C10H14FeN4O12 (P-1): calculated and measured properties

Volume: calculated: r²SCAN+rVV10 8.628 Å³/atom; rVV10 8.922 Å³/atom | measured: 9.23 Å³/atom (292 K, diffraction)